According to HSE06+D3, monoclinic C7H6Cl4N2O2 (space group Cc, No. 9) has a calculated direct band gap of 3.903 eV and a harmonic mean of the directional hole effective masses of 5.598 m_0.
According to DFT-LDA, triclinic ordered Cd0.375Hg0.625O (space group P1, No. 1) has a calculated direct band gap of 0.564 eV.
At the r²SCAN50 level, trigonal AuAgCl6 (space group P312, No. 149) (remark: doubtful) shows a calculated direct band gap of 3.205 eV.
At the MN12-SX level, SrBi2S6 (space group P-31m) shows a calculated direct band gap of 0.815 eV.
At the DFT-LDA level, triclinic C6Al2Cl10N2S4 (space group P-1, No. 2) (external pressure of 2 GPa) shows a calculated direct band gap of 0.796 eV.
According to HSEsol, triclinic CaZrSiGeO7 (space group P1, No. 1) (-0.8% equibiaxial strain in (001)) has a calculated direct band gap of 6.406 eV.
According to HSEsol, orthorhombic ordered Si1.5Ge0.5C (space group Cmc2_1, No. 36) ([100] axis strained uniaxially by -0.5%) has a calculated direct band gap of 2.031 eV.
At the HLE16 level, orthorhombic BaSrSnO4 (space group Cmcm, No. 63) shows a calculated direct band gap of 3.153 eV.
According to GGA-PBEsol, tetragonal Ca2SnMg2Se5 (space group I4mm, No. 107) (using the Pb2SnMg2Se5 cell parameters) has a calculated direct band gap of 0.393 eV.
According to HSE, rhombohedral LiLaS2 (space group R-3m, No. 166) has a calculated direct band gap of 3.668 eV and a harmonic mean of the directional hole effective masses of 1.039 m_0.
According to HSE, rhombohedral ordered Mg0.25Cd0.75S (space group R3m, No. 160) has a calculated direct band gap of 2.480 eV.
According to TPSSh, monoclinic YAgSe2 (space group C2/m, No. 12) (-1.5% equibiaxial strain in (100)) has a calculated direct band gap of 2.285 eV.
According to r²SCAN0, In3Ga3PAs5 (space group R3) has a calculated direct band gap of 1.410 eV.
According to DFT-LDA, NaCd2InS4 (space group Cm) has a calculated direct band gap of 1.108 eV.
According to HSE, SrBiO3 (space group P21/c) (+3% biaxial strain in the (010) plane, other dimensions held) has a calculated direct band gap of 1.967 eV and a median photon energy of the optical transitions of 5.307 eV.
According to r²SCAN, Pb2ZnWO6 (space group I4/m) (at 3 GPa) has a calculated direct band gap of 3.053 eV.
At the GW (G₀W₀@HSE06) level, hexagonal germanium carbide (GeC) (space group P6_3/mmc, No. 194) ([0001] axis strained uniaxially by -2.4%) shows a calculated direct band gap of 0.988 eV.
At the B3LYP level, monoclinic Sr2SnH8 (space group C2/m, No. 12) shows a calculated direct band gap of 4.031 eV.
According to HSE06+D3(BJ), orthorhombic selenium monoxide (SeO) (space group Ama2, No. 40) has a calculated direct band gap of 1.265 eV.
According to HSE06+D3, monoclinic C7H8N4Te (space group P2_1, No. 4) (-1% equibiaxial strain in (010)) has a calculated direct band gap of 2.442 eV.
At the mBJ level, orthorhombic MgZn5S6 (space group C222, No. 21) shows a calculated direct band gap of 3.910 eV.
According to MVS, Ca5P8 (space group C2/m) (+2% biaxial strain in the (001) plane) has a calculated direct band gap of 1.715 eV.
At the r²SCAN+D3(BJ) level, C7H5NO5 (space group P-1) shows a calculated direct band gap of 2.724 eV.
According to HSE, SrCaZnP2 (space group Cmc21) (-1% biaxial strain in the (001) plane) has a calculated direct band gap of 1.906 eV, an elastic strain energy of 1.826 meV per atom and a mean in-plane stress (negative in compression) of -1.188 GPa.
At the PBE0 level, tetragonal AuIn3As2Se2 (space group P-4m2, No. 115) (remark: doubtful: the k-mesh, or the interpolation on it, may be too coarse) shows a calculated direct band gap of 0.745 eV.
According to DD-r²SCANH, tetragonal ordered K0.5Na0.5TlCl4 (space group I-4, No. 82) (-3% uniaxial deformation along [100], cell otherwise fixed) has a calculated direct band gap of 4.742 eV.
According to MN12-SX, rhombohedral CaP2GeO6 (space group R-3, No. 148) (using the CaB2GeO6 cell parameters) has a calculated direct band gap of 4.651 eV.
At the optB86b-vdW level, C40H60N2O6 (space group P-1) (at 2 GPa) shows a calculated direct band gap of 1.175 eV. In experiments on C40H60N2O6 (P-1), the optical gap is 1.91 eV (film, optical absorption).
According to HISS+SOC, rhombohedral Bi2Se2Te (space group R3m, No. 160) has a calculated direct band gap of 0.203 eV. Experiment gives Bi2Se2Te (alloy, R-3m) a band gap of 0.25 eV (ARPES at 10-80 K).
At the r²SCAN+D3(BJ) level, orthorhombic C6H18AlCl3N2 (space group Pnma, No. 62) shows a calculated direct band gap of 6.689 eV.
According to HSE06+D3, monoclinic C4H4N8O2 (space group P2_1/c, No. 14) ([001] axis strained uniaxially by +1.2%) has a calculated direct band gap of 3.612 eV, an elastic strain energy of -0.017 meV per atom and a uniaxial stress σ (positive in tension) of 0.005 GPa.
According to HSE06@PBE, Mg3CdF8 (space group Cmmm) (+1.5% biaxial strain in the (100) plane) has a calculated direct band gap of 7.435 eV.